We ran mBJ on GeSi5 (I-4m2) (-1.5% biaxial strain in the (110) plane, other dimensions held) and found that its calculated band gap is 1.1 eV. We ran r²SCAN+rVV10 on Hf2NbTiO8 (P-42m) and found that its calculated band gap is 0.2 eV. We ran GW (G0W0@PBE) on cubic perovskite lanthanum aluminium oxide (+2% uniaxial strain along [001]) and found that its calculated band gap is 4.4 eV. Measurements on unstrained LaAlO3 (perovskite, R-3c) find a band gap of 5.6 eV. When SrHf7 (Pmm2, no. 25) (+0.75% biaxial strain in the (001) plane) is calculated with WC, the calculated band gap is 0.0 eV. When CuAu-ordered GaP0.5As0.5 (+2% biaxial strain in the (100) plane, other dimensions held) is calculated with GW (G0W0@PBE), the calculated band gap is 1.1 eV. In experiments on unstrained GaP0.5As0.5 (alloy, F-43m), the band gap is 2.0 eV (300 K). We ran DFT-PBE on YNdO3 (P3m1, no. 156) (at 2 GPa) (remark: doubtful: the run may have ended in a false, metastable or unconverged electronic or spin state) and found that its calculated band gap is 0.5 eV. When PbZnSeTe (R3m) is calculated with DFT-HSE06, the calculated band gap is 1.3 eV. When HfZr2SiO8 (I-4, no. 82) (at 10 GPa) is calculated with HSE06@PBE, the calculated band gap is 6.2 eV.